DFT results

C11b molybdenum disilicide, +1.5% biaxial strain in the (110) plane, other dimensions held | PBE | DOS near E_F (about ±0.2 eV): 0.094 states/eV per atom | energy relative to the unstrained structure: 9.792 meV per atom | mean in-plane stress (negative in compression): 7.558 GPa
BiVSe4 [Cm], at 1 GPa | r2SCAN+rVV10 | DOS near E_F (about ±0.2 eV): 0.487 states/eV per atom | spin polarisation near the Fermi level: 6.37 % | largest atomic spin magnetic moment: 1.052 μ_B
GeSc2SeTe3 [R3m] | r2SCAN | DOS near E_F (about ±0.2 eV): 0.230 states/eV per atom
Zn6InBi [R-3m] | PBE | DOS near E_F (about ±0.2 eV): 0.360 states/eV per atom
PdNi2ZnSb4 [P2/m] | PBE | DOS near E_F (about ±0.2 eV): 0.402 states/eV per atom
C54 titanium digermanide [Fddd], +1.5% uniaxial strain along [010], other dimensions held | PBE | DOS near E_F (about ±0.2 eV): 0.359 states/eV per atom
NbWTe4 [P-6m2] | LDA | DOS near E_F (about ±0.2 eV): 0.579 states/eV per atom
TiVGe2Si2 [F222], +0.8% uniaxial strain along [100] | PBE | DOS near E_F (about ±0.2 eV): 0.371 states/eV per atom | energy relative to the unstrained structure: 0.768 meV per atom | uniaxial tensile stress (negative in compression): 2.083 GPa
WNiAl3 [I4mm] | r2SCAN | DOS near E_F (about ±0.2 eV): 0.584 states/eV per atom
CaSrFeBiO6 [F-43m], at 4 GPa | r2SCAN | DOS near E_F (about ±0.2 eV): 0.164 states/eV per atom | spin polarisation near the Fermi level: 29.65 % | largest atomic spin magnetic moment: 3.004 μ_B
Mo2VN3 [P-3m1], at 1.5 GPa | WC | DOS near E_F (about ±0.2 eV): 0.683 states/eV per atom
Co4N (tetracobalt nitride) [Pm-3m] | PBE | DOS near E_F (about ±0.2 eV): 1.286 states/eV per atom | spin polarisation near the Fermi level: -81.23 % | largest atomic spin magnetic moment: 1.879 μ_B; vs expt.: Co4N (Pm-3m): ordered moment = 1.48 μB (film, for Co, 300 K, XMCD)